At the GW (G₀W₀@r2SCAN) level, Sr3Mn2O7 (space group I4/mmm) shows a calculated bandgap of 2.58 eV.
According to HSE06, the barium strontium manganese bromide BaSr₂MnBr₈ (space group P2/m, #10) has a calculated bandgap of 4.74 eV.
At the HSE06 level, C₄H₄CoN₂O₁₀V₄ (space group P2₁/m, #11) shows a calculated bandgap of 1.60 eV.
At the HSE06 level, the cesium potassium lithium telluride Cs₂KLiTe₂ (space group Ibam, #72) shows a calculated bandgap of 2.96 eV.
At the HSE06 level, BaAlGeH (space group P3m1, #156) shows a calculated bandgap of 1.21 eV.
At the r2SCAN level, the yttrium ruthenium antimonide YRu₂Sb₂ (space group I4/mmm, #139) shows a calculated bandgap of 0.00 eV.
At the HSE06 level, the titanium oxide Ti₁₁O₁₄ (space group P-1, #2) shows a calculated bandgap of 0.85 eV.
At the r2SCAN+rVV10 level, Y2InS (space group R-3m) shows a calculated bandgap of 0.00 eV.
At the HSE06 level, orthorhombic antiperovskite Ca₃PN shows a calculated bandgap of 2.10 eV.
According to HSE06, YAgP₂S₆ (space group P-31c, #163) has a calculated bandgap of 3.13 eV.
At the HSE06 level, intermetallic NaLi₂Bi (space group Fm-3m, #225) shows a calculated bandgap of 0.84 eV.
According to HSE06, the rubidium lithium rhodium fluoride Rb₂LiRhF₆ (space group Fm-3m, #225) has a calculated bandgap of 4.39 eV.
According to HSE06, HfTeSe (space group C2/m, #12) has a calculated bandgap of 0.34 eV.
At the HSE06 level, InNbS2 (space group P63/mmc) shows a calculated bandgap of 0.00 eV.
At the HSE06 level, PrFeO3 (space group Pnma) (remark: 4f levels left out) shows a calculated bandgap of 3.65 eV. In the lab, it shows a band gap of 1.99 eV (powder, diffuse reflectance).
According to HSE06, In4IBrCl2 (space group P2/m) has a calculated bandgap of 1.33 eV.
According to HSE06, the gallium ruthenium oxide GaRuO₄ (space group P2₁/c, #14) has a calculated bandgap of 1.71 eV.
At the r2SCAN level, intermetallic VFeIrGa (space group F-43m, #216) shows a calculated bandgap of 0.00 eV.
At the HSE06 level, the yttrium iron oxide YFeO₄ (space group I4₁/amd, #141) shows a calculated bandgap of 1.56 eV.
At the r2SCAN level, intermetallic YSc₃Pt₄ (space group P4/mmm, #123) shows a calculated bandgap of 0.00 eV.
At the r2SCAN+rVV10 level, the manganese aluminum telluride Mn₃AlTe₆ (space group Pm, #6) shows a calculated bandgap of 0.00 eV.
According to HSE06, the chromium americium oxide CrAm₂O₄ (space group I4/mmm, #139) has a calculated bandgap of 0.72 eV.
At the r2SCAN level, BiZrSi₂O₈ (space group I-4m2, #119) shows a calculated bandgap of 0.00 eV.
At the HSE06 level, BaTa2O3(PO4)2 (space group R-3m) shows a calculated bandgap of 4.35 eV.